Within DFT-PBE, tetragonal strontium magnesium tungstate is found to have a volume per atom of 12.7 Å³ per atom.

MoWO6 (P2_1, #4) was studied in PET-MAD-S 1.6 (machine-learned potential), where its volume per atom equals 13.7 Å³ per atom.

Ta2O5 (Pmmn) (-2% biaxial strain in the (100) plane) was studied in PET-MAD-S 1.6 (machine-learned potential), where its volume per atom equals 13.4 Å³ per atom. Measurements on unstrained Ta2O5 (Pmmm) find a volume of 12.73 Å³/atom (diffraction).

Within PET-MAD-S 1.6 (machine-learned potential), thortveitite-type In2Ge2O7 (C2/m) (+1.2% biaxial strain in the (010) plane) is found to have a volume per atom of 13.1 Å³ per atom. Experimentally, unstrained In2Ge2O7 (C2/m) has a volume of 12.73 Å³/atom (300 K, diffraction).

Ti5C2N3 (I4/mmm, #139) was studied in GFN1-xTB (tight binding), where its volume per atom equals 9.5 Å³ per atom.

Al2GaSb3 (P3m1, #156) ((10-10) in-plane biaxial strain of +1.6%) was studied in PET-OMAD-S+D3(BJ) (machine-learned potential), where its volume per atom equals 28.5 Å³ per atom.

Pt2NiGe2 (Amm2) was studied in DFT-PBEsol, where its volume per atom equals 15.2 Å³ per atom.

Within DFT-PBE, PdRuFe2 (P4/mmm, #123) (remark: not the ground state) is found to have a volume per atom of 13.2 Å³ per atom.